Simulation summary

Sn2GeSi5 (space group P-42m) by HISS => atomic volume 23.4 Å^3/atom
yttrium zirconium oxide (Y2ZrO5) (space group Cmcm) by GGA-PBEsol => atomic volume 13.8 Å^3/atom
Nb-Ag compound NbAg5 (space group P4/mmm) by r2SCAN meta-GGA => atomic volume 17.3 Å^3/atom
GaAl3P2As2 (space group Pmm2), at 6 GPa by PET-MAD-S 1.6 (machine-learned potential) => atomic volume 20.2 Å^3/atom
Mg4HfGeO8 (space group F-43m) by BLYP => atomic volume 11.4 Å^3/atom
Na3IF2 (space group P-3m1) by r2SCAN meta-GGA => atomic volume 18.5 Å^3/atom
Na2MgGeSe4 (space group I-4), at 1 GPa by WC (remark: doubtful: it relaxed to a cell whose proportions differ from the given one's by over 8%) => atomic volume 25.3 Å^3/atom
Cd4SSe3 (space group Pmn21), at 1.5 GPa by PET-OMAD-S (machine-learned potential) => atomic volume 26.5 Å^3/atom
WSi5C6 (space group P3m1) by r2SCAN meta-GGA => atomic volume 10.8 Å^3/atom
Cd2ZnSeTe2 (space group C222) by r2SCAN meta-GGA => atomic volume 27.6 Å^3/atom
potassium silver fluoride (KAgF6) (space group R-3m), at 3 GPa by r2SCAN meta-GGA => atomic volume 13.5 Å^3/atom
MgGa2Se3Te (space group P1), +1.5% uniaxial strain along [010] by r2SCAN meta-GGA => atomic volume 27.5 Å^3/atom
LiGa3As2Te2 (space group P-4m2) by PET-OMat-S (machine-learned potential) => atomic volume 26.9 Å^3/atom
scandium arsenide (Sc3As2) (space group R-3m) by HISS => atomic volume 22.3 Å^3/atom; vs experiment: Sc3As2 (Pnma): volume = 20.49 Å³/atom (diffraction)
TePCl (space group P3m1) by r2SCAN+D3(BJ) => atomic volume 24.7 Å^3/atom
Mg2Nb2O7 (space group C2/m) by HSE06 hybrid DFT => atomic volume 13.5 Å^3/atom
zirconium telluride (ZrTe2) (space group R-3m), at 3 GPa by r2SCAN+D3(BJ) => atomic volume 29.2 Å^3/atom
Ga3AlSbN3 (space group Pm) by r2SCAN meta-GGA => atomic volume 15.7 Å^3/atom
AlB2P3 (space group P3m1) by r2SCAN meta-GGA => atomic volume 14.4 Å^3/atom
Ba2AgPO6 (space group I4/m) by SevenNet-l3i5 (machine-learned potential) (remark: doubtful: it relaxed to a cell whose proportions differ from the given one's by over 8%) => atomic volume 13.3 Å^3/atom
Ca-Pt-Sn compound Ca2Pt2Sn (space group Immm) by HSE06 hybrid DFT => atomic volume 22.8 Å^3/atom
Hg5S4Se (space group I4/mmm) by r2SCAN+rVV10 => atomic volume 21.2 Å^3/atom
Ta5Mo3 (space group Cmmm) by SevenNet-0 (machine-learned potential) => atomic volume 17.3 Å^3/atom
barium magnesium zirconium selenide (BaMgZrSe4) (space group P4/nbm), +1.6% biaxial strain in the (001) plane by HSE06 hybrid DFT => atomic volume 33.5 Å^3/atom